Calculated properties

tetragonal SrFePdP [P4/nmm] by r2SCAN + SOC => anisotropy constant K 0.13 MJ/m³, E$_{MAE}$ 0.063 meV per magnetic atom
CaAgAs(10$\bar{1}$0) with a SrCaSi(001) overlayer by r2SCAN+rVV10 with HSE06 band edges => electron barrier from the substrate into the film 0.46 eV
cubic ZnIr$_2$Se$_4$ [Fd$\bar{3}$m] by r2SCAN meta-GGA => Frohlich coupling strength for holes 0.226, h⁺ polaron binding energy 4.0 meV, m* (hole polaron) 1.5 m_0
tetragonal Y$_2$IrAl$_4$Ge$_2$ [I4/mmm], iridium-193 Mössbauer spectra by r2SCAN meta-GGA => QS(Ir) 2.10 mm/s, electric field gradient (EFG) V$_{zz}$ at iridium nuclei 13.6 ×10²¹ V/m², EFG asymmetry parameter η at the Ir site 0.00
cubic MnRhPtZn [F$\bar{4}$3m] by r2SCAN + SOC => Mn orbital magnetic moment (spin quantization axis along [1 $\bar{1}$ 1]) 0.027 μ_B, Rh orbital magnetic moment (spin quantization axis along [1 $\bar{1}$ 1]) -0.008 μ_B, Pt orbital magnetic moment (spin quantization axis along [1 $\bar{1}$ 1]) 0.024 μ_B, Mn orbital magnetic moment (spin quantization axis along [110]) 0.028 μ_B, Rh orbital magnetic moment (spin quantization axis along [110]) 0.004 μ_B, Pt orbital magnetic moment (spin quantization axis along [110]) 0.026 μ_B
interface between RuAl(110) and Mo-ended Mo$_2$B(001) by r2SCAN+rVV10 => contact angle (CA) 26 deg
P-4m2 InGaAs2(001) [zincblende (100)] on I-42d ZnSnP2(100), fit 2 by r2SCAN+rVV10 with dielectric-dependent hybrid r2SCAN band edges (remark: not checked against measurements) => hole barrier from the film into the substrate 0.34 eV, electron barrier from the substrate into the film -0.85 eV
tetragonal Fe$_5$SiB$_2$ [I4/mcm] by r2SCAN + SOC => anisotropy constant K -0.73 MJ/m³, E$_{MAE}$ -0.072 meV per magnetic atom [experiment: magnetic anisotropy constant 0.3 MJ/m³ (roughly, at 300 K, from magnetisation measurements)]
cubic V$_4$SiSe$_8$ [F$\bar{4}$3m] by HSE06 hybrid DFT => theoretical direct band gap 0.92 eV
MnZn6 [Fm-3m] by r2SCAN meta-GGA => Neel temperature 197 K, T$_{ord}$ (mean field) 388 K, spin-wave bandwidth 295 meV, largest spin-wave velocity 180 km s⁻¹, slowest spin-wave velocity v$_{sw}$ 110 km s⁻¹
tetragonal Ni$_3$Pt [P4/mmm] by r2SCAN + SOC => m$_L$(Pt) with spins along the c direction 0.072 μ_B
monoclinic Bi$_{10}$O$_{12}$(SeO$_4$)$_3$ [C2], mobile holes (h⁺) by r2SCAN + SOC (remark: The holes are so heavy that they may hop rather than move in bands, which the calculation assumes) => peak τ-scaled power factor σS²/τ at 300 K 6.9 ×10¹⁰ W/(m K² s), peak τ-scaled power factor σS²/τ at 600 K 8.5 ×10¹⁰ W/(m K² s), peak τ-scaled power factor σS²/τ at 900 K 9.2 ×10¹⁰ W/(m K² s)
orthorhombic Ti$_5$Al [Cmmm] by r2SCAN meta-GGA => number of interstitial electrons per formula unit 0.31
tetragonal ZrVPt$_6$ [P4/mmm] by r2SCAN + SOC => anisotropy constant K 0.31 MJ/m³, E$_{MAE}$ 0.24 meV per magnetic atom
monoclinic InSb$_2$Se$_4$Br [C2/m] by revTPSS => cell volume per atom 27.9 Å3/atom [experiment: volume 27.35 Å³/atom (293 K, diffraction)]
rhombohedral Bi$_6$GeTe$_{10}$ [R$\bar{3}$m], n-type conduction by HSE06 + SOC => peak τ-scaled power factor σS²/τ at 300 K under the constraint abs(S) ≥ 100 μV K⁻¹ 2.8 ×10¹⁰ W/(m K² s), peak τ-scaled power factor σS²/τ at 900 K under the constraint abs(S) ≥ 100 μV K⁻¹ 12 ×10¹⁰ W/(m K² s)